First-principles data

HSE06 gives C3Si2Zr [Imm2, no. 44] ((100) biaxial strain, ε = -3.6%) an average volume per atom of 11.4 Å3/atom.
SevenNet-0 (machine-learned potential) gives BaHfO6Sc2 [R3, no. 146] an average volume per atom of 13.7 Å3/atom.
PBEsol gives moncheite (PtTe2) a length of lattice vector a of 4.042 Å, a c-axis lattice parameter of 5.148 Å, a calculated density of 10.27 g/cc, a nearest-neighbor distance averaged over all atoms of 2.695 Å and a mean bond length at the Pt site for 6-fold coordination of 2.695 Å. Measurements on it find a = 4.01, c = 5.201 Å (CdI2 type) and a density of 10.16 g/cm³ (moncheite).
r2SCAN-L gives TaZn3Zr4 [P4/mmm, no. 123] an enthalpy of formation of -0.18 eV atom⁻¹.
r2SCAN gives Al2Co3Zn [P4/mmm, no. 123] a calculated density of 7.262 g/cc, a nearest-neighbor distance averaged over all atoms of 2.434 Å, a length of lattice vector a of 2.825 Å, a c-axis lattice parameter of 8.485 Å and an average distance from the Zn site to its 14 nearest neighbors of 2.619 Å.
PET-OMat-S (machine-learned potential) predicts that B2CrW [Amm2, no. 38] has an average volume per atom of 9.5 Å3/atom.
PBEsol gives SnGeTe [P4/nmm] an electronic density of states near the Fermi level (within about 0.2 eV) of 0.408 states/eV per atom.
WC gives MnNb3Ta2 [R-3m, no. 166] an electronic density of states near the Fermi level (within about 0.2 eV) of 0.549 states/eV per atom.
r2SCAN predicts that AsBi3Sn2Zn2 [C2, no. 5] has an electronic density of states near the Fermi level (within about 0.2 eV) of 0.035 states/eV per atom.
HSE06 predicts that Al2N3Sc [I-4m2, no. 119] (-2.25% [100] uniaxial strain, lateral dimensions fixed) has a calculated lowest direct bandgap of 3.537 eV.
r2SCAN+rVV10 gives S8SnTa2W [P3m1, no. 156] (in the Ta2WSnSe8 lattice) a nearest-neighbor distance averaged over all atoms of 2.526 Å and an average distance from the S site to its 3 nearest neighbors of 2.526 Å.
r2SCAN predicts that YCu [P63/mmc] has an enthalpy of formation of -0.09 eV atom⁻¹. Experimentally, YCu (Pm-3m) has a formation enthalpy of -39 kJ/mol.